HSE06 gives ZrTaSi [P4/nmm, tetragonal] a ΔEf of -0.81 eV atom⁻¹.
PBEsol predicts that ScTiW4 [F-43m, cubic] has a minimum optical phonon frequency ω_min at the Γ point (imaginary modes negative) of 122.8 cm-1.
DD-r2SCANH predicts that BeZn4SSe4 [R3m, rhombohedral] (cell parameters taken from BeCd4SSe4) has a calculated energy gap of 2.27 eV.
PET-OMat-S (machine-learned potential) gives BaMnSO [P21/m, monoclinic] ((010)-plane biaxial strain: +1%) a highest zone-center phonon frequency of the computed cell of 589.7 cm-1, an E(ε) − E(0) of 1.696 meV/atom and a mean in-plane normal stress in the tension-positive convention of 1.235 GPa.
DD-r2SCANH predicts that pyrite-type ZnO2 ((001)-plane biaxial strain: -1.5%) has a calculated energy gap of 5.76 eV. In the lab, ZnO2 (Pa-3) shows a band gap of 4.6 eV (nanostructure, optical absorption).
PBEsol predicts that GeSi9C2 [Pmm2] (+2.4% uniaxial strain along [100]) (remark: without LO-TO splitting) has a top zone-centre optical mode of 594 cm-1.
HSE06 predicts that AgTaCl6 [R-3] (+1.5% biaxial strain in the (0001) plane) has a calculated energy gap of 3.39 eV.
rVV10 gives In2GeSb2Te7 [P-3m1, trigonal] a minimum optical phonon frequency ω_min at the Γ point (imaginary modes negative) of -50.66 cm-1.
PBE0 predicts that YAgSe2 [Pmm2, orthorhombic] has an average volume per atom of 23.7 Å3/atom.
r²SCAN gives BAl2N3 [Cc, monoclinic] ((100)-plane biaxial strain: +2%) an average volume per atom of 9.1 Å3/atom.
PBEsol gives Ti2CSi MAX phase (remark: doubtful) an electronic density of states near the Fermi level (within about 0.2 eV) of 0.370 states/eV per atom.
PBE0-1/3 gives AlB2P3 [P3m1] an average volume per atom of 14.2 Å3/atom.
PET-OMat-S (machine-learned potential) predicts that LuIr [P63/mmc, hexagonal] has a VRH shear modulus G of 42.51 GPa, a VRH-averaged elastic modulus E of 114.0 GPa, a C11 of 154.5 GPa, a C12 of 86.33 GPa, a C13 of 92.08 GPa and a C33 of 252.7 GPa.
HSE06 gives NaAlSe2S [Cm, monoclinic] (cell parameters taken from NaTlSe2S) a calculated minimum direct band gap of 1.790 eV.
HSE06 predicts that MgCuZnCdSe4 [I-4] (at 4 GPa) has an electronic density of states near the Fermi level (within about 0.2 eV) of 0.507 states/eV per atom.
rVV10 predicts that GeAs4STe6 [P-3m1, trigonal] has an average volume per atom of 28.2 Å3/atom.
HSE06 gives delafossite CuGaO2 (remark: without LO-TO splitting) a top zone-centre optical mode of 729 cm-1. As measured, it has a highest zone-centre phonon of 729 cm⁻¹ (rhombohedral delafossite, Raman spectroscopy).
PBEsol predicts that InSiCN [P3m1] has an average volume per atom of 12.5 Å3/atom.
r²SCAN predicts that MgHfAgZn [F-43m, cubic] has a minimum optical phonon frequency ω_min at the Γ point (imaginary modes negative) of 115.3 cm-1 and an electron mean free path at room temperature of 9.141 nm.
optPBE-vdW predicts that Pt2CuAl [P4/mmm, tetragonal] has an electronic density of states near the Fermi level (within about 0.2 eV) of 0.200 states/eV per atom and an average electron speed at the Fermi level of 5.761 10⁵ m/s.
rMS-RPBEl predicts that Mo2Ru [I4/mmm] (on the lattice of Ta2Ru) has an electronic density of states near the Fermi level (within about 0.2 eV) of 1.240 states/eV per atom and an average electron speed at the Fermi level of 4.013 10⁵ m/s.
SCAN+rVV10 gives YGaAlN3 [P63mc, hexagonal] (cell parameters taken from ScGaAlN3) a calculated minimum direct band gap of 3.054 eV.
PET-MAD-S 1.6 (machine-learned potential) gives ordered In0.6Al0.4P0.6As0.4 [R3m, rhombohedral] (1.5 GPa) an average volume per atom of 24.1 Å3/atom.
SevenNet-l3i5 (machine-learned potential) predicts that ZnHfAs2 [R-3m, rhombohedral] has a minimum optical phonon frequency ω_min at the Γ point (imaginary modes negative) of 60.01 cm-1.